First-principles data

At the r2SCAN+SOC level, monoclinic Mg2Sc2Pd3Pt9 [Cm] (ordered Cm structure with 33% unlike-atom pairs) shows a density of states within about 0.4 eV of the Fermi level of 0.735 states/eV per atom.
At the r2SCAN meta-GGA level, tetragonal PtNi4 [I4/mmm] (ferromagnetic) shows a net moment of 0.7 μB/atom.
At the MACE-MPA-0 (machine-learned potential) level, orthorhombic Mg3HfTi2Pt6 [Cmmm] (remark: doubtful: it relaxed to a cell whose proportions differ from the given one's by over 8%) shows a lowest optical phonon at the zone centre (negative if imaginary) of 60.44 cm⁻¹.
At the r2SCANh level, ilmenite NiTiO3 [R-3] (+2% uniaxial strain along [0001]) (remark: doubtful: the run may have ended in a false, metastable or unconverged electronic or spin state) shows a calculated band gap of 3.7 eV.
At the HSE06 hybrid DFT level, rhombohedral PtCu6 [R-3] shows a volume of 13 Å³/atom.
At the MACE-MPA-0 (machine-learned potential) level, cubic KPbTa2O6 [Fm-3m] shows a lowest optical phonon at the zone centre (negative if imaginary) of 35.58 cm⁻¹.
At the MS-B86bl level, orthorhombic ZrMnPt2 [Pmmm] (remark: not the ground state) shows a density of states within about 0.4 eV of the Fermi level of 0.742 states/eV per atom and a largest spin moment on one atom of 3.066 μB.
According to SCAN, cubic Kr (krypton) [Fm-3m] (biaxially strained by +3% in the (111) plane, cell otherwise fixed) (remark: doubtful) has a hole mass (harmonic mean over directions) of 3.042 m_e.
According to DFT (PBEsol), tetragonal BaCdMnZn2As2O2 [I4mm] (in the unit cell of BaSrMnZn2As2O2) has a net moment of 0.5 μB/atom.
According to r2SCAN meta-GGA, monoclinic CoNi2Ag3Sn6 [Pm] has a density of states within about 0.4 eV of the Fermi level of 0.488 states/eV per atom.
According to DD-RSH-CAM, orthorhombic HfO2 (hafnia) [Pbcn] (+1.5% axial strain along [001] at fixed cross-section) has a calculated smallest direct gap of 7.478 eV. As measured, unstrained HfO2 (monoclinic, P21/c) has a smallest direct gap of 5.61 eV (powder, 300 K, diffuse reflectance).
At the PET-OMat-S (machine-learned potential) level, TiTaIrNi5 [Pmm2] (-1.5% biaxial strain in the (010) plane) shows an energy relative to the unstrained cell of 6.364 meV/atom and a mean in-plane stress, positive in tension of -5.582 GPa.